Computed values

1. ordered InSe0.5S0.5, 2D form, under an in-plane biaxial strain of -1%: SevenNet-0 (machine-learned potential) (remark: without LO-TO splitting) highest Γ-point phonon frequency 274 cm^-1
2. rhombohedral elemental antimony [#166], under 6 GPa: MACE-MPA-0 (machine-learned potential) (remark: doubtful; without LO-TO splitting) highest Γ-point phonon frequency 56 cm^-1; vs experiment: Sb (R-3m) at ambient pressure: highest zone-centre phonon 155.8 cm⁻¹ (single crystal, 7 K, femtosecond pump-probe reflectivity)
3. SbP4TaO10 [#7], (010) biaxial strain, ε = -1.5%: HSE06+D3(BJ) calculated electronic band gap 2.57 eV
4. HfTiNbN3 [P3m1]: optB88-vdW lowest optical phonon frequency at Γ (imaginary shown as negative) 120.8 cm^-1
5. Ag2Cu2PF [#99], under 10 GPa: CHGNet 0.3.0 (machine-learned potential) (remark: doubtful: it relaxed to a cell whose proportions differ from the given one's by over 8%) mean atomic volume 13.2 Å³ per atom
6. Ba2TiTaO6 [#123], (001) biaxial strain, ε = -1%: PBE mean atomic volume 13.4 Å³ per atom
7. SnCdSeTe [#123]: PBEsol (remark: doubtful: it includes the strain energy of another functional's geometry) enthalpy of formation -0.34 eV/atom
8. CrVAs2 [#164]: PET-OMat-S (machine-learned potential) elastic constant C44 131.2 GPa, VRH Poisson's ratio 0.192, polycrystalline longitudinal sound velocity 4.781 km/s, transverse wave speed cT in a polycrystalline solid 2.951 km/s, elastic-constant Debye temperature TD 385.9 K
9. beta-brass (CuZn) [#221]: r²SCAN mean atomic volume 12.6 Å³ per atom; vs experiment: volume 12.77 Å³/atom (diffraction)
10. La4Ni3O10 (La-4310) [#139]: revPBE electronic DOS in a window of about ±0.4 eV centered on the Fermi energy 0.235 states/eV per atom, spin polarization near the Fermi level -14.38 %
11. In4P2AsSb [P-4m2], at 8 GPa: HSE06 calculated minimum direct band gap 0.968 eV
12. ordered Mg0.5Cd0.5 [#221]: LDA electronic DOS in a window of about ±0.2 eV centered on the Fermi energy 0.323 states/eV per atom
13. Pb2NbTiO6 [#123], +3% uniaxial strain parallel to [110]: PBE net magnetization 0.00 μB/atom
14. BiSbTe3, 2D form, under an in-plane biaxial strain of +1.5%: PBE+D3 (remark: without LO-TO splitting) highest Γ-point phonon frequency 161 cm^-1
15. ordered Mg0.5Zn2.5Sb2 [#111]: PBE (remark: doubtful) electronic DOS in a window of about ±0.2 eV centered on the Fermi energy 0.217 states/eV per atom
16. Mg3CdZn2O6 [P3m1], at 7.5 GPa: PBEsol average electron effective mass 0.32 m₀
17. ordered Sn0.5Ge0.5S2 [#82], +0.8% uniaxial strain parallel to [100]: PBE0@PBE calculated minimum direct band gap 3.783 eV
18. CuGe2Zn3O6 [#99]: rev-vdW-DF2 unit-cell parameter a 3.866 Å, lattice constant c 11.11 Å, D_calc 5.009 g/cm³, average distance from each atom to its closest neighbor 2.033 Å, minimum distance from O to its nearest neighbors 1.964 Å, largest O–ligand distance in the first coordination shell 2.162 Å
19. palladosilicide (dipalladium silicide), ε = +2.4% along [1-100], all other strain components zero: r²SCAN electronic DOS in a window of about ±0.2 eV centered on the Fermi energy 0.207 states/eV per atom, strain energy Es 5.957 meV/atom, applied uniaxial stress (σ > 0 for tension) 5.450 GPa
20. SnGeSeTe [#160], (11-20) biaxial strain, ε = -0.5%: PBE calculated minimum direct band gap 0.376 eV
21. PbZnHgTe3 [#44]: PET-OMat-S (machine-learned potential) enthalpy of formation -0.25 eV/atom
22. HfZr2S6 [#139]: PBEsol electronic DOS in a window of about ±0.2 eV centered on the Fermi energy 0.188 states/eV per atom
23. Li2TaNbO6 [#146]: PBEsol mean atomic volume 10.6 Å³ per atom
24. WGeSi [#107]: PBEsol electronic DOS in a window of about ±0.2 eV centered on the Fermi energy 0.159 states/eV per atom, average band velocity magnitude at EF 4.942 10⁵ m/s
25. Ru5CuAl6 [Cmmm], -3.6% uniaxial strain along [001], other dimensions held: PET-OMAD-S (machine-learned potential) strain energy Es 16.66 meV/atom, applied uniaxial stress (σ > 0 for tension) -11.85 GPa
26. Sr4RuIrO8 [C2/m]: r²SCAN (remark: doubtful) maximum atom-resolved spin moment 1.472 μB
27. Sc5AlN6 [P2/m], -2% uniaxial strain along [001]: PBEsol strain energy Es 5.615 meV/atom, applied uniaxial stress (σ > 0 for tension) -8.207 GPa
28. Cd2ZnCl6 [#164], +4.5% uniaxial strain parallel to [11-20]: r²SCAN+D3(BJ) mean atomic volume 23.7 Å³ per atom
29. PtVSi [#216]: PBEsol electronic DOS in a window of about ±0.2 eV centered on the Fermi energy 0.850 states/eV per atom, average band velocity magnitude at EF 3.533 10⁵ m/s, spin polarization near the Fermi level 58.68 %, G_Hill 45.09 GPa, isotropic Young's modulus in the Voigt–Reuss–Hill (VRH) scheme 124.9 GPa, elastic constant C11 265.7 GPa
30. ordered Ge1.5Si1.5N4 [#6]: revPBE calculated electronic band gap 3.48 eV
31. KEuAg2As2 [P-3m1]: PET-OMat-S (machine-learned potential) enthalpy of formation -0.56 eV/atom
32. BVCGe [#160]: LDA enthalpy of formation 0.16 eV/atom